Calculations on Zr3AlN4 (space group Pm-3m, No. 221) with DFT (r2SCAN) yield an average volume per atom of 12 Å3/atom.
With BSE on r²SCAN, we obtain for TiSc2O5 (space group Cmcm, No. 63) a linear dichroism in O K-edge XAS of 2.11 Mb and an energy of the first O K-edge peak below the conduction band minimum (BSE) of 2.0 eV.
With r²SCAN+rVV10, we obtain for Nd3UO6Cl3 (space group P63/m) a K0 of 101 GPa.
Calculations on Sn3Mg6La2 (space group P-62m, No. 189) with DFT (r2SCAN) yield a net magnetization of 0.0 μ_B/atom.
With DFT (r2SCAN), we obtain for ZrNb3Al2C2 (space group P3m1) an E_f of -0.6 eV per atom.
Calculations on W2SbAs3O12 (space group Pm, No. 6) with DFT (r2SCAN) yield an average volume per atom of 14 Å3/atom.
With r²SCAN+U, we obtain for zircon-type holmium chromate an E_f of -2.8 eV per atom.
With r²SCAN+rVV10, we obtain for defect chalcopyrite cadmium indium telluride a κL along the highest-κ direction at 300 K (r2SCAN, BTE) of 2.83 W m-1 K-1.
Calculations on GaRh4Ge3 (space group R3, No. 146) with DFT (r2SCAN) yield a spin polarization P of the electric current (P < 0 for minority spin) of 0.00 %, a minimum plasma energy ħω_p over all directions of 2.92 eV, a maximum plasma frequency over all directions of 2.96 eV, a ρ × λ of 16.6 10⁻¹⁶ Ω m², a ρλ along the best axis of 16.2 10⁻¹⁶ Ω m² and a highest ρλ among the transport axes of 16.8 10⁻¹⁶ Ω m².
Calculations on a (111)-oriented AlFe6Ge surface (space group P4/mmm, No. 123) with DFT (r2SCAN) yield a WF of 4.3 eV.
With Boltzmann equation in PET-MAD, on a structure that the potential relaxed and DFT didn't, we obtain for ZrSi2O6 (space group C2/c, No. 15) (temperature: 300) a wave-like tunneling fraction of κL at 300 K from the Boltzmann transport equation with a machine learning potential of 4.09 %, a four-phonon scattering rate normalized to the total rate for heat-carrying phonons at 300 K (BTE with MLP force constants) of 12.6 %, a MLIP-BTE mean free path Λ50 at 50% thermal conductivity accumulation at 300 K of 32.0 nm, a phonon thermal conductivity along a at 300 K from the BTE with MLIP force constants of 6.17 W m-1 K-1, a lattice thermal conductivity along the b axis at 300 K from the Boltzmann transport equation with a machine-learning potential of 6.81 W m-1 K-1 and a c-axis phonon thermal conductivity κph at T = 300 K (Boltzmann transport equation, MLFF) of 11.11 W m-1 K-1.
With r²SCAN, from the Fermi surface, we obtain for ZnAuBa (space group P63/mmc, No. 194) a ⟨ωp⟩ of 4.80 eV.
With Boltzmann equation in r²SCAN, we obtain for SnZr3O8 (space group P-43m, No. 215) a relative coherence contribution to the lattice thermal conductivity at 300 K (BTE, r2SCAN) of 16.00 %, a highest-to-lowest directional ratio of lattice thermal conductivity κl at 300 K obtained by solving the BTE with r2SCAN force constants of 1.00, a lattice thermal conductivity along the least conductive direction at 300 K (r2SCAN) of 4.20 W m-1 K-1, a mean phonon Γ/ω at 300 K (r2SCAN BTE) of 3.50 % and an average κL at 300 K (BTE, r2SCAN) of 4.17 W m-1 K-1.
Calculations on Gd2EuS4 (space group I-42d, No. 122) with hybrid DFT (HSE06) yield a calculated bandgap of 1.6 eV.
With DFT (r2SCAN), we obtain for Hg2GeSiP4 (space group I-4, No. 82) a κL along the highest-κ direction at 300 K (r2SCAN, BTE) of 2.63 W m-1 K-1.
With r²SCAN+U, we obtain for FeMnY2O6 (space group P21/c, No. 14) an average volume per atom of 11 Å3/atom.
Calculations on Fe2AlO2(BO3) (space group Pbam) with r²SCAN+U yield a K0 of 184 GPa.
Calculations on FeSc2Pa (space group Cmcm, No. 63) with DFT (r2SCAN) yield a width of the hyperbolic energy window of 0.00 eV, a CIELAB chroma of 1, a L* value of 78.5, a red–green coordinate a* of -1, a CIELAB yellow-blue coordinate b* of 1 and a smallest principal plasma frequency ħω_p of 1.92 eV.
With r²SCAN+rVV10, we obtain for SnMnF6 (space group R-3, No. 148) (remark: without scattering by spins) an aa component of the lattice thermal conductivity tensor at 300 K (BTE with r2SCAN force constants) of 4.02 W m-1 K-1, a lattice thermal cond. κ_latt ∥ b (T = 300 K, r2SCAN, Boltzmann eq.) of 4.02 W m-1 K-1, a phonon thermal conductivity along the c axis at 300 K from r2SCAN Boltzmann transport calculations of 5.60 W m-1 K-1, an average LTC at 300 K excluding isotope scattering, from r2SCAN Boltzmann transport calculations of 4.56 W m-1 K-1 and a κL along the highest-κ direction at 300 K (r2SCAN, BTE) of 5.60 W m-1 K-1.
With r²SCAN0, we obtain for CaFe2O4-type magnesium aluminate (remark: without LO-TO splitting) an ω_max(Γ) of 890 cm⁻¹. As measured, MgAl2O4 (cubic spinel, Fd-3m) has a highest zone-centre phonon of 768 cm⁻¹ (single crystal, confocal Raman).
With perturbation theory (r²SCAN), we obtain for ZnBaCl4 (space group Pnna, No. 52) a high-frequency dielectric constant used as input to AMSET of 2.9.
Calculations on a (0001)-oriented Nd2CF2 surface (space group P-3m1, No. 164) with r²SCAN+rVV10 (remark: 4f levels left out) yield an ionisation energy of 4.0 eV.
Calculations on Ba2GeSi3O10 (space group P21, No. 4) with DFT (r2SCAN) yield a r2SCAN-calculated ε_inf of 2.70.
Calculations on a (001)-oriented Ni2ErSi2 surface (space group I4/mmm, No. 139) (no spin) with DFT (r2SCAN) yield a γ_surf of 1.9 J m⁻².
With r²SCAN+rVV10, we obtain for SnIn4Se8 (space group R3m, No. 160) a calculated density of 5.75 g/cc, an E_compound − E_competing phases of 12 meV atom⁻¹ and an E_coh of 3.35 eV per atom.
Calculations on NaVHP2O8 (space group Pc, No. 7) with Boltzmann equation in r²SCAN+U (remark: without scattering by spins) yield a lattice thermal conductivity anisotropy κ_max/κ_min at 300 K (r2SCAN+U, BTE) of 2.07, a lowest directional κL at 300 K (r2SCAN+U, phonon BTE) of 1.75 W m-1 K-1 and an isotropically averaged lattice contribution to the thermal conductivity at 300 K (DFT+U, r2SCAN functional) of 2.63 W m-1 K-1.
Calculations on In6Ni4Ca (space group P-6m2, No. 187) with DFT (r2SCAN) yield a net magnetization of 0.0 μ_B/atom.
With phonons at Γ and the response to a field (r²SCAN+rVV10), we obtain for Sc4C3 (space group I-43d, No. 220) a relative permittivity εr (static, AMSET input) of 51.1 and an effective energy of the polar optical phonons of 57 meV.
Calculations on Fe2O5Te (space group P21/c, No. 14) (gap: own, wavelength: 413, thickness: 200) with r²SCAN+U with independent particles and r²SCAN+U's gap, where absorption reaches 1 per μm (remark: by direct transitions alone, 0.13 eV above the indirect gap) yield an absorption onset (α = 1 μm⁻¹) of 2.58 eV.
Calculations on Sr3Ga4O9 (space group P-1) with DFT (r2SCAN) yield an aa component of the lattice thermal conductivity tensor at 300 K (BTE with r2SCAN force constants) of 1.88 W m-1 K-1, a lattice thermal cond. κ_latt ∥ b (T = 300 K, r2SCAN, Boltzmann eq.) of 2.32 W m-1 K-1, a phonon thermal conductivity along the c axis at 300 K from r2SCAN Boltzmann transport calculations of 2.26 W m-1 K-1, a phonon MFP at 50% of cumulative κL at 300 K from the Boltzmann transport equation with r2SCAN of 23.9 nm, an average LTC at 300 K excluding isotope scattering, from r2SCAN Boltzmann transport calculations of 2.14 W m-1 K-1 and a four-phonon scattering fraction for heat-carrying modes at 300 K from the Boltzmann transport equation with r2SCAN of 18.7 %.
Calculations on a (10-11)-oriented RhZnLa3S7 surface (space group P63, No. 173) with DFT (r2SCAN) (remark: may be polar) yield a γ_surf of 0.8 J m⁻².
Calculations on Sn4Mn (space group I4/mmm, No. 139) with r²SCAN+rVV10 yield a net magnetization of 0.7 μ_B/atom.